Simulation summary

r2SCAN gives CsCl-type PdHf a shear modulus of 29 GPa and an elastic modulus (E) of 81 GPa. r²SCAN+rVV10 predicts that Ca(O2)2 (C2/m) has a shear modulus of 28 GPa and an elastic modulus (E) of 74 GPa. r2SCAN gives TiCu4Be (P-6m2) a shear modulus of 62 GPa and an elastic modulus (E) of 163 GPa. PBE gives BaNdMn2O6 (P4/mmm) a shear modulus of 96 GPa and an elastic modulus (E) of 242 GPa. r2SCAN predicts that vysotskite (PdS) (P42/m) has a shear modulus of 36 GPa and an elastic modulus (E) of 98 GPa. r2SCAN predicts that HfIrSn (P-62m) has a shear modulus of 71.4 GPa and an elastic modulus (E) of 189 GPa. r²SCAN+U gives orthorhombic V2FeO4 a shear modulus of 60 GPa and an elastic modulus (E) of 163 GPa. r²SCAN+U gives NiYCsF6 (F-43m, #216) a shear modulus of 38 GPa and an elastic modulus (E) of 99 GPa. PBE predicts that SnSi7 (I-42m, #121) has a shear modulus of 54 GPa and an elastic modulus (E) of 133 GPa. r2SCAN gives VTi2C3 (Immm, #71) a shear modulus of 210 GPa and an elastic modulus (E) of 505 GPa. r2SCAN gives Ti2PbBaO6 (Pmm2, #25) a shear modulus of 60 GPa and an elastic modulus (E) of 147 GPa. r2SCAN gives AlTlLi2O4 (I-42m, #121) a shear modulus of 41 GPa and an elastic modulus (E) of 107 GPa. r²SCAN+U predicts that MnMgSi2O6 (C2/c, #15) has a shear modulus of 64 GPa and an elastic modulus (E) of 161 GPa. r2SCAN predicts that TaLi7O6 (R3, #146) has a shear modulus of 64.2 GPa and an elastic modulus (E) of 160 GPa. r2SCAN predicts that NiWGdB6 (Imm2, #44) has a shear modulus of 141 GPa and an elastic modulus (E) of 352 GPa. PBE predicts that YCaB8 (Cmmm, #65) has a shear modulus of 127.7 GPa and an elastic modulus (E) of 303 GPa. r2SCAN gives AlZrNi2 (Fm-3m, #225) a shear modulus of 36 GPa and an elastic modulus (E) of 100 GPa. r2SCAN predicts that BiMgSr (I4/mmm, #139) (spin-unpolarized) has a shear modulus of 25 GPa and an elastic modulus (E) of 62 GPa. PBE predicts that B2 nickel beryllide has a shear modulus of 51.5 GPa and an elastic modulus (E) of 141 GPa. As measured, it has a Young's modulus of 186 GPa. r2SCAN gives α-phosphorus(V) nitride (C2/c, #15) a shear modulus of 93 GPa and an elastic modulus (E) of 231 GPa. r2SCAN predicts that FeKN2 (C2/c, #15) has a shear modulus of 15 GPa and an elastic modulus (E) of 38 GPa. r2SCAN gives InPd2La2 (P4/mbm, #127) a shear modulus of 28 GPa and an elastic modulus (E) of 74 GPa. r²SCAN+rVV10 gives chalcopyrite silver gallium ditelluride a shear modulus of 17 GPa and an elastic modulus (E) of 47 GPa. r2SCAN gives Al3O3N (Ima2) a shear modulus of 143 GPa and an elastic modulus (E) of 355 GPa. As measured, Al3O3N (spinel, Fd-3m) has a Young's modulus of 330 GPa (298 K). r2SCAN gives Li5RbAs2 (R-3m, #166) a shear modulus of 21.8 GPa and an elastic modulus (E) of 52 GPa. r2SCAN predicts that GdRh2H3 (R-3m) has a shear modulus of 30 GPa and an elastic modulus (E) of 84 GPa. r2SCAN gives PtRhV4B4 (Pmmm, #47) a shear modulus of 117 GPa and an elastic modulus (E) of 307 GPa. r²SCAN+U gives Fe2Co3Ca3O12 (I41/acd, #142) a shear modulus of 70 GPa and an elastic modulus (E) of 179 GPa. r2SCAN predicts that Ru2GdSi2 (I4/mmm, #139) has a shear modulus of 87 GPa and an elastic modulus (E) of 220 GPa. r²SCAN+rVV10 gives LaHTe (P-6m2, #187) a shear modulus of 46 GPa and an elastic modulus (E) of 113 GPa. r2SCAN predicts that MoU2 (Fmmm, #69) has a shear modulus of 55.8 GPa and an elastic modulus (E) of 152 GPa. r2SCAN gives OsRuMnSb (F-43m, #216) a shear modulus of 107 GPa and an elastic modulus (E) of 278 GPa.